According to DFT (LDA), Mn3BiI3 (space group Pm) (remark: not the ground state) has a cell volume per atom of 32 Å^3/atom.

According to DFT-PBEsol, SrMg2N2 (space group P-3m1) has a cell volume per atom of 14 Å^3/atom.

According to PET-OMat-S (machine-learned potential), Sc2O3 (space group R-3) has a cell volume per atom of 13 Å^3/atom. In the lab, Sc2O3 (Ia-3) shows a volume of 11.92 Å³/atom (diffraction).

According to TM, InB4P5 (space group R3m) has a cell volume per atom of 14 Å^3/atom.

According to PET-OMat-S (machine-learned potential), TaNb2TiC4 (space group P3m1) has a cell volume per atom of 13 Å^3/atom.

According to rev-vdW-DF2, KInSe2 (space group I-4m2) has a cell volume per atom of 29 Å^3/atom. Experimentally, KInSe2 (C2/c) has a volume of 31.17 Å³/atom (diffraction).

According to SevenNet-0 (machine-learned potential), rutile IrO2 (uniaxially strained by -1.5% along [001]) has a cell volume per atom of 11 Å^3/atom. In experiments on unstrained IrO2 (P42/mnm), the volume is 10.68 Å³/atom (diffraction).

According to DFT-PBEsol, Sn3P4 (space group P-43m) has a cell volume per atom of 24 Å^3/atom.

At the DFT (r2SCAN) level, Ca3S2Te (space group P-3m1) (-2.25% (0001) biaxial strain) shows a cell volume per atom of 25 Å^3/atom.

At the DFT-PBEsol level, Gd3CuAg2O6 (space group C2/m) shows a cell volume per atom of 16 Å^3/atom.

At the DFT (LDA) level, HfRuIrAl (space group F-43m) shows a cell volume per atom of 15 Å^3/atom.

At the hybrid DFT (HSE06) level, Ca2La4CoNi3 (space group Cm) (+2% (001) biaxial strain) shows a cell volume per atom of 27 Å^3/atom.

At the MACE-MPA-0 (machine-learned potential) level, YInSe2 (space group R-3m) shows a cell volume per atom of 29 Å^3/atom.

According to HISS, Ca2La4Pd5Pt (space group I4/mmm) has a cell volume per atom of 24 Å^3/atom.

According to PET-MAD-S 1.6 (machine-learned potential), zinc-blende ZnSe (space group F-43m) (+3% uniaxial strain along [111]) has a cell volume per atom of 23 Å^3/atom. When unstrained ZnSe (F-43m) is measured, the volume is 22.55 Å³/atom (diffraction).

At the OFR2 level, MgMn4Sn (space group F-43m) shows a cell volume per atom of 13 Å^3/atom.

According to DFT (LDA), V2MoFe (space group Fm-3m) has a cell volume per atom of 12 Å^3/atom.

At the MS-B86bl level, Pd3RuSi8 (space group Pm-3m) shows a cell volume per atom of 16 Å^3/atom.

According to HSE06+D3(BJ), Zr2Sn3S4Se6 (space group P3m1) has a cell volume per atom of 23 Å^3/atom.

According to HSE06+D3, Zn2Al2S2Se3 (space group P-3m1) has a cell volume per atom of 21 Å^3/atom.

At the DFT (r2SCAN) level, NaSr2LaS4 (space group P2/m) shows a cell volume per atom of 26 Å^3/atom.

According to hybrid DFT (HSE06), HfV3Si2C6 (space group P3m1) has a cell volume per atom of 12 Å^3/atom.

At the hybrid DFT (HSE06) level, Co3In2B2 (space group Cmmm) shows a cell volume per atom of 12 Å^3/atom.

According to DFT-PBEsol, Rb2AuI (space group R-3m) has a cell volume per atom of 45 Å^3/atom.

At the DFT-PBEsol level, InGa2AlAs4 (space group Pmm2) (+2.4% biaxial strain in the (100) plane) shows a cell volume per atom of 25 Å^3/atom.

According to PBEsol+D3, InAl2BP4 (space group R3m) (at 8 GPa) has a cell volume per atom of 18 Å^3/atom.

According to DFT (r2SCAN), In3BO3 (space group P63/m) has a cell volume per atom of 17 Å^3/atom.

According to mBEEF, Ga5NPAs3 (space group Cm) (remark: doubtful: the cell isn't fully relaxed) has a cell volume per atom of 20 Å^3/atom.

At the DFT (r2SCAN) level, Ba2Ga3Si (space group P6/mmm) shows a cell volume per atom of 28 Å^3/atom.

At the DFT (r2SCAN) level, In2Ge2Ga2Te5Se (space group Amm2) shows a cell volume per atom of 28 Å^3/atom.

According to DFT (LDA), Ti2MoC2Si (space group P-6m2) has a cell volume per atom of 11 Å^3/atom.

At the GFN1-xTB (tight binding) level, B3N2As (space group I-4m2) (uniaxially strained by +1.5% along [110]) shows a cell volume per atom of 8 Å^3/atom.